DFT results

As measured, ZrO2 (monoclinic, P21/c) has a highest zone-centre phonon of 757 cm⁻¹ (highest Raman-active mode, Raman spectroscopy). According to HSE06+D3, cubic zirconia (space group Fm-3m) (remark: without LO-TO splitting) has a top optical phonon of 597 cm⁻¹.
Experimentally, GaN (P63mc) has a highest zone-centre phonon of 692 cm⁻¹ (300 K, inelastic x-ray scattering). At the revTPSS level, wurtzite GaN (space group P63mc) (remark: without LO-TO splitting) shows a top optical phonon of 669 cm⁻¹.
According to r²SCAN-L, wurtzite cadmium selenide (space group P6<sub>3</sub>mc) (remark: without LO-TO splitting) has a top optical phonon of 180 cm⁻¹.
Experiment gives K3SbS4 (Cmc21) a highest zone-centre phonon of 390 cm⁻¹ (powder, Raman). According to HSEsol, orthorhombic potassium thioantimonate (remark: without LO-TO splitting) has a top optical phonon of 394 cm⁻¹.
In experiments on KTaO3 (Pm-3m), the highest zone-centre phonon is 838 cm⁻¹ (cubic perovskite, 295 K, infrared reflectance). According to r2SCAN, KTaO3 (space group Pm-3m) (remark: without LO-TO splitting) has a top optical phonon of 530 cm⁻¹.
As measured, Bi2Te3 (R-3m) has a highest zone-centre phonon of 134 cm⁻¹ (single crystal, 298 K, A1g Raman mode, bulk, Raman spectroscopy). At the vdW-DF-cx level, rhombohedral bismuth telluride (remark: without LO-TO splitting) shows a top optical phonon of 140 cm⁻¹.
According to r2SCAN, 211 MAX phase Ta<sub>2</sub>AlC (remark: without LO-TO splitting) has a top optical phonon of 667 cm⁻¹.
In experiments on RbCl (Fm-3m), the highest zone-centre phonon is 118 cm⁻¹ (film, far-infrared transmission). At the PET-OMat, harmonic, on a structure that the potential relaxed and DFT didn't level, rocksalt rubidium chloride (space group Fm-3m) (remark: without LO-TO splitting) shows a top optical phonon of 101 cm⁻¹.
Experimentally, BaMoO4 (I41/a) has a highest zone-centre phonon of 892 cm⁻¹ (spontaneous Raman). At the rVV10 level, scheelite-type BaMoO4 (space group I41/a) (remark: without LO-TO splitting) shows a top optical phonon of 860 cm⁻¹.
As measured, SnS2 (P-3m1) has a highest zone-centre phonon of 339 cm⁻¹ (single crystal, room-temperature far-infrared reflectivity). According to vdW-DF-cx, 2H-tin disulfide (space group P-3m1) (remark: without LO-TO splitting) has a top optical phonon of 334 cm⁻¹.
At the MS2 level, sodium trititanate (Na<sub>2</sub>Ti<sub>3</sub>O<sub>7</sub>) (space group P2<sub>1</sub>/m) (remark: without LO-TO splitting) shows a top optical phonon of 905 cm⁻¹.
At the rVV10 level, tarapacaite (potassium chromate) (remark: without LO-TO splitting) shows a top optical phonon of 928 cm⁻¹.